Calculated properties

tetragonal zirconium germanate [I41/a, #88] | DFT (r2SCAN) | volume: 10.5 Å³/atom; vs experiment: volume 10.41 Å³/atom (diffraction)
Ti4PdPt3Sn4 [P-43m] | DFT (r2SCAN) | volume: 19.8 Å³/atom
monoclinic Ni2AuAg [C2/m, #12], spins ferromagnetic | DFT (PBEsol) | volume: 13.8 Å³/atom
orthorhombic AsNbO4 [Pna21, #33] | MACE-MPA-0 (machine-learned potential) | volume: 14.3 Å³/atom
monoclinic ordered NiSi0.25Ge0.75 [Pm, #6], at 6 GPa | DFT (PBEsol) | volume: 12.4 Å³/atom
RbKO [P4/nmm] | revPBE+D3(BJ) | volume: 24.8 Å³/atom
rhombohedral TiWN2 [R-3m, #166] | PET-OMAD-S (machine-learned potential) | volume: 9.6 Å³/atom
ZrMoN2 [R-3m] | DFT (r2SCAN) | volume: 11.1 Å³/atom
Mg3N [P6322] | SevenNet-0 (machine-learned potential) | volume: 15.9 Å³/atom
rhombohedral ordered GaAs0.5Sb0.5 [R3m, #160], +4.5% uniaxial strain along [0001] | DFT (r2SCAN) | volume: 26.6 Å³/atom
monoclinic ordered Hf0.5Ti0.5Se2 [P21/m, #11] | DFT (PBE) | volume: 22.2 Å³/atom
high-temperature clinoenstatite (MgSiO3) [C2/c], +1% uniaxial strain along [001] | DFT (PBE) | volume: 11.3 Å³/atom; vs experiment: unstrained MgSiO3 (Pbca): volume 10.41 Å³/atom (diffraction)
trigonal ReSSe [P3m1, #156] | r²SCAN+rVV10 | volume: 19.1 Å³/atom
rhombohedral SnBeSe2 [R-3m, #166] | DFT (PBEsol) | volume: 19.9 Å³/atom
cadmoselite (cadmium selenide) | DFT (PBEsol) | volume: 28.2 Å³/atom; vs experiment: volume 28.05 Å³/atom (diffraction)
BaPbSn2O6 [Amm2] | DFT (PBE) | volume: 14.4 Å³/atom
monoclinic Pb3Ti2SnO9 [Pm, #6], +1.5% biaxial strain in the (001) plane | DFT (PBEsol) | volume: 13.2 Å³/atom
monoclinic ordered Hf0.5Ti0.5Ge [P21/m, #11] | DFT (PBEsol) | volume: 16.8 Å³/atom
orthorhombic Pd3Ni3Si2 [Pmmm, #47] | SevenNet-l3i5 (machine-learned potential) | volume: 12.8 Å³/atom
NiAs-type SnCu | rVV10 | volume: 19.9 Å³/atom; vs experiment: volume 19.33 Å³/atom (diffraction)
KCa4AsO3 [P-6m2], -3% biaxial strain in the (10-10) plane | MACE-MPA-0 (machine-learned potential) | volume: 23.4 Å³/atom
SnGe3 [P-4m2] | revPBE | volume: 27.5 Å³/atom
monoclinic TiW [P21/m, #11], +1.5% biaxial strain in the (001) plane | DFT (r2SCAN) | volume: 16.3 Å³/atom
orthorhombic ordered NiGe0.5Si0.5 [Pmm2, #25] | DFT (LDA) | volume: 11.7 Å³/atom